Heusler Co₂FeGa | PBEsol | largest atom-resolved magnetic moment 2.73 μ_B | net magnetization 1.30 T | absolute spin polarisation at the Fermi level 62 % | energy gain of the FM state over the most stable alternative spin configuration 133 meV per magnetic atom; vs experimental value: net moment 1.26 μB/atom
YCu₃O₃ (R3̄c) | r²SCAN | magnetic moment per atom 0.00 μB per atom
Hf₄GaSb₃ (R3) | r²SCAN | ΔEf -0.53 eV/atom
BeB₂C₂ (Pmc2₁) | AFQMC on cohesion (with the RPA's size correction) | AFQMC cohesive energy 6.25 eV/atom | correlation share of E_coh 25 %
LaNbF₇ (P1̄) | r²SCAN+rVV10 | largest atom-resolved magnetic moment 0.49 μ_B | net magnetization 0.00 T | energy gain of the FM state over the most stable alternative spin configuration -1 meV per magnetic atom
MnFeGe (P3̄m1) | r²SCAN | magnetic moment per atom 0.56 μB per atom
ZnGaSnSb₃ (P222₁) | r²SCAN+rVV10 | magnetic moment per atom 0.00 μB per atom
MgHf₂Ta₂C₂ (P3m1) | r²SCAN | V/N 15.9 Å³ per atom
HfTiReAu (P4/nmm) | r²SCAN | V/N 17.1 Å³ per atom
Hf₂ZrWN₆ (Pmm2) | r²SCAN | ΔEf -1.23 eV/atom
RhNbF8 (P-1) | r²SCAN+rVV10 | V/N 13.3 Å³ per atom
NaBaP (P63/mmc), (10-10) surface | r²SCAN | valence band maximum below the vacuum level 2.06 eV
Ba3Zn3Sc2S9 (C2/c), no spin | r²SCAN | ΔEf -1.83 eV/atom
HgBeSe2 (P3121) | r²SCAN+rVV10 | V/N 21.5 Å³ per atom
Co₃O₂(TeO₃) (P1̄) | r²SCAN+U+rVV10 | volumetric mass density 6.09 g/cm3 | energy relative to competing phases 61 meV per atom
ScV₂Ge (I4₁/amd) | r²SCAN | ΔEf -0.48 eV/atom
MnNi₄Al₆ (Immm) | r²SCAN | V/N 12.8 Å³ per atom
Rb₅K₄Pt₂C₄I₅ (C2) | HSE06 | computed band gap 1.58 eV
tetragonal perovskite BiCoO₃, double counting: following, kelvin: 600 | PBEsol+DMFT at 600 K, paramagnetic | paramagnetic bandgap Eg calculated with DMFT 1.8 eV | maximum single-axis long-lived local moment of the paramagnetic phase from DMFT 3.70 μ_B | maximum root-mean-square z component of the instantaneous local moment in DMFT 3.70 μ_B; vs experimental value: BiCoO3 (tetragonal perovskite, P4mm): band gap 1.7 eV (powder, soft X-ray emission and absorption)
W₂MoN₅ (Cm) | r²SCAN | ΔEf -0.47 eV/atom
Sr3SiO5 (P4/ncc) | r²SCAN | volumetric mass density 4.72 g/cm3 | energy relative to competing phases 6 meV per atom | cohesion energy 5.91 eV/atom
Fe₂(S₂)(SO₄)₂·22H₂O (P1̄) | r²SCAN+rVV10 | volumetric mass density 1.75 g/cm3 | cohesion energy 3.73 eV/atom
Zr₃MnCuAs₄ (P6₃mc) | r²SCAN | bulk modulus 111 GPa
FeAuSi₂ (P2₁) | r²SCAN | V/N 13.9 Å³ per atom